DFT results

Formula, Space group, System, Functional, Remark, Result, measured
c-BP, -, biaxially strained by +2.4% in the (110) plane, GFN1-xTB (tight binding), -, volume 12.5 Å³ per atom, unstrained BP (F-43m): volume = 11.77 Å³/atom (diffraction)
M'-YTaO4, P2/c, -, DFT-PBEsol, -, mean electron effective mass 1.69 electron masses, -
ZrNbCl6, No. 225, -, DFT-PBEsol, -, density 2.831 g/cm³; mean distance to the nearest neighbour 2.421 Å; lattice constant a 9.764 Å; mean distance from the Nb site to its 6 nearest neighbours 2.414 Å, -
InGa3Al2As6, No. 156, -, DFT-PBE, -, formation energy -0.36 eV per atom, -
TaMo3N4, R-3m, -, DFT-r2SCAN, -, volume 10.3 Å³ per atom, -
GaS, No. 166, biaxially strained by -2.4% in the (0001) plane, PBE+D3(BJ), -, lattice constant a 3.530 Å; lattice constant c 23.38 Å; density 4.020 g/cm³; mean distance to the nearest neighbour 2.335 Å; shortest distance from Ga to its first shell of neighbours 2.335 Å; longest distance from Ga to its first shell of neighbours 2.451 Å, "unstrained GaS (3-layer polytype, R-3m): a = 3.605, c = 23.45 Å (powder X-ray diffraction); unstrained GaS (hexagonal (lamellar), P63/mmc): density = 3.86 g/cm³"
CuMnS2, No. 166, -, DFT (LDA), not the ground state, calculated band gap 0.00 eV, -
low cristobalite (SiO2), -, -, SevenNet-0+D3(BJ) (machine-learned potential), -, volume 13.9 Å³ per atom, "volume = 14.36 Å³/atom (301 K, diffraction)"
Al2AsSb, No. 115, uniaxial strain ∥ [110]: +2%, DFT-PBEsol, -, "energy relative to the unstrained cell 2.041 meV/atom; uniaxial stress, positive in tension 1.295 GPa", -
Sc2SeTe2, No. 187, biaxially strained by -2% in the (0001) plane, PET-OMAD-S (machine-learned potential), -, "energy relative to the unstrained cell 11.36 meV/atom; mean in-plane stress, positive in tension -3.209 GPa", -
SrPbTi2O6, No. 31, -, DFT-PBE, doubtful, mean electron effective mass 0.66 electron masses, -
Zr4GeAs7, Pm, -, DFT-r2SCAN, -, volume 19.1 Å³ per atom, -
W2N, No. 162, biaxially strained by +2% in the (0001) plane, DFT-PBE, -, "density of states within about 0.2 eV of the Fermi level 0.456 states/eV per atom; energy relative to the unstrained cell 9.202 meV/atom; mean in-plane stress, positive in tension 6.540 GPa", -
HgGa2S4, No. 40, biaxially strained by +2.4% in the (001) plane, DFT-r2SCAN, -, longest distance from S to its first shell of neighbours 2.570 Å; strain normal to the (001) plane -2.818 %, -
K2NiF4-type Ba2PbO4, -, pressurized to 10 GPa, HSE06@PBE, -, calculated smallest direct gap 3.331 eV, -
ZnSiN2, No. 187, -, MACE-MPA-0 (machine-learned potential), -, volume 10.5 Å³ per atom, -
CdZn2S2Se, No. 156, biaxially strained by +1.2% in the (0001) plane, mBJ, -, calculated smallest direct gap 2.215 eV, -
LiScF4, No. 166, -, GW (G0W0@PBE), -, calculated band gap 10.37 eV, -
Sn3GeSi2N8, No. 6, biaxially strained by -1% in the (100) plane, DFT-PBE, doubtful, hole mass (harmonic mean over directions) 1.512 m_e, -
Al5P2As2Sb, I-4m2, -, MACE-MPA-0 (machine-learned potential), -, volume 23.3 Å³ per atom, -
Co2ZrSi2, No. 139, uniaxial strain ∥ [110]: -0.75%, DFT-PBEsol, -, lattice constant a 3.692 Å; lattice constant c 9.608 Å; density 6.726 g/cm³; mean distance to the nearest neighbour 2.345 Å; shortest distance from Co to its first shell of neighbours 2.218 Å; longest distance from Co to its first shell of neighbours 2.218 Å, -
CdAlGaS4, I-4, "-3% biaxial strain in the (110) plane, other dimensions held", DFT-PBEsol, -, mean electron effective mass 0.25 electron masses, -
ZnGe2O5, No. 63, -, SevenNet-l3i5 (machine-learned potential), -, formation energy -1.50 eV per atom, -
Y3Sc3FeSb2, No. 38, uniaxial strain ∥ [010]: +1%, DFT-PBEsol, -, volume 23.6 Å³ per atom, -